{"formula": "Sc2BiAlO6", "sg": "Cm", "xc": "DFT (PBEsol)", "⟨d_NN⟩ (Bi site, 4-fold coordination) [Å]": 2.256}
{"formula": "rock-salt AlAs", "sg": "Fm-3m", "xc": "rSCAN", "remark": "without LO-TO splitting", "highest optical phonon frequency at Γ [cm-1]": 173, "measured": "AlAs (zinc blende, F-43m): highest zone-centre phonon = 363 cm⁻¹ (Raman)"}
{"formula": "VTiO4", "sg": "I4_1md", "xc": "SevenNet-0 (machine-learned potential)", "mean atomic volume [Å^3/atom]": 11}
{"formula": "ReWTe4", "sg": "P-6m2", "case": "under 3 GPa", "xc": "rev-vdW-DF2", "calculated E_g [eV]": 0.0}
{"formula": "Sn2SeCTe5", "sg": "P3m1", "case": "constrained to the Ge2SeCTe5 lattice", "xc": "rev-vdW-DF2", "remark": "doubtful: the result may have an error that comes from the set-up or the analysis", "avg. 1NN shell distance (Sn site) [Å]": 3.022}
{"formula": "SnSiO4", "sg": "C2", "xc": "r2SCAN meta-GGA", "electron effective mass m* [m₀]": 0.64}
{"formula": "Ti3CN2", "sg": "P-3m1", "case": "+0.5% biaxial strain in the (11-20) plane", "xc": "GFN1-xTB (tight binding)", "elastic strain energy [meV atom⁻¹]": 0.765, "half-trace of the in-plane stress tensor (compression negative) [GPa]": 2.107}
{"formula": "Sn2SSe", "sg": "P4/mmm", "case": "-0.8% uniaxial deformation along [100]", "xc": "SevenNet-0 (machine-learned potential)", "frequency of the lowest Γ-point optical mode (negative values denote imaginary frequencies) [cm-1]": -121.3}
{"formula": "Ti2ZrPb3O9", "sg": "P4mm", "xc": "DFT-LDA", "remark": "doubtful: it includes the strain energy of another functional's geometry", "formation enthalpy [eV atom⁻¹]": -2.7}
{"formula": "Ni3PtSi4", "sg": "P2_1", "case": "+1.5% uniaxial deformation along [001]", "xc": "DFT (PBE)", "mean atomic volume [Å^3/atom]": 13}
{"formula": "MgKCsTe2", "sg": "P-4m2", "xc": "r2SCAN meta-GGA", "electron effective mass m* [m₀]": 0.27}
{"formula": "nickel", "case": "(001)-layered antiferromagnetic order", "xc": "RPBE", "magnetic moment [μB per atom]": 0.0, "measured": "Ni (fcc, Fm-3m): saturation moment per atom = 0.61 μB"}
{"formula": "zirconium silicate", "sg": "I4_1/amd", "xc": "r2SCAN meta-GGA", "total (electronic + ionic) dielectric constant": 12, "measured": "static permittivity = 12 (zircon, 293 K)"}
{"formula": "TaGe", "sg": "I-4m2", "xc": "DFT (PBEsol)", "N(E) within ~0.2 eV of E_F [states/eV per atom]": 0.561, "⟨v_F⟩ [10⁵ m/s]": 5.922}
{"formula": "MoWO6", "sg": "P4mm", "case": "-1% (001) biaxial strain", "xc": "DFT (PBE)", "mean atomic volume [Å^3/atom]": 14}
{"formula": "barium carbonate", "sg": "P6_3/mmc", "xc": "SevenNet-l3i5 (machine-learned potential)", "ΔE relative to Pnma [meV atom⁻¹]": 95.55}